silver antimony sulfide (AgSbS2) [No. 148], (0001) surface plane by r2SCAN+rVV10 -> surface energy per unit area 0.38 J m-2
Li2I3 [No. 12] by HSE06 -> calculated smallest valence-to-conduction band separation at the same k-point 2.88 eV
(001) CuNi6O12 surface [No. 12] by r²SCAN -> workfunction 7.41 eV
BaCuAuO4 [No. 12] by the Bethe-Salpeter equation (on r2SCAN's bands) -> lowest singlet exciton binding energy from the Bethe–Salpeter equation 1.544 eV, energy separation from S1 to the first bright excitonic state 1075 meV, energy difference ΔE between the first non-dark singlet state and the lowest singlet state 612 meV, total oscillator strength of the first bright excitonic transition 0.32 per nm³, oscillator strength of the first bright exciton along its strongest polarization direction 1.0 per nm³, ΔEST 572.4 meV
Fe5O8 [Cmc21] by r²SCAN -> ΔHf -1.57 eV per atom
HfGeTe4 [No. 11] by rev-vdW-DF2 -> volume per atom 32.8 Å^3/atom; vs expt.: HfGeTe4 (Cmc21): volume 29.03 Å³/atom (290 K, diffraction)
VW2O6 [P42/mnm] by r²SCAN -> calculated density 8.81 g/cm^3, cohesive energy per atom 6.49 eV per atom, N(EF) 0.077 per eV per atom
InBi2 [No. 164] by r2SCAN+rVV10 -> volume per atom 31.4 Å^3/atom
Ni7Pd [No. 225] by PBEsol -> phonon contribution to the resistivity at T = 300 K along the best-conducting axis 2.09 μΩ cm, mean current spin polarization ⟨P⟩ (e-ph scattering only) 74 %, magnitude of the mean spin polarization P of the phonon-limited conductivity 74 %, highest spin polarisation of the phonon-limited conductivity along any direction 74 %
(110) Nd3WCr2B12 surface [No. 65] by r²SCAN -> surface energy per unit area 2.45 J m-2
WAlC2 [No. 194] by r²SCAN -> ΔHf 0.09 eV per atom
MgAlTi6N8 [No. 225] by r²SCAN -> ΔHf -1.77 eV per atom
BiIn7Sb2Te6 [No. 1] by HSE06, with r2SCAN's spin-orbit correction -> calculated absorber energy bandgap (Eg) in the photodiode 0.70 eV
Cu3SnP7 [No. 11] by r²SCAN -> total magnetic moment per atom 0.00 μB per atom
CsSmSiS4 [No. 19] by HSEsol, of the electrons alone, at long wavelengths -> birefringence Δn 0.201, refr. index 2.063
(11-22) ZrTa4N6 surface [No. 182] by r²SCAN -> surface energy per unit area 2.36 J m-2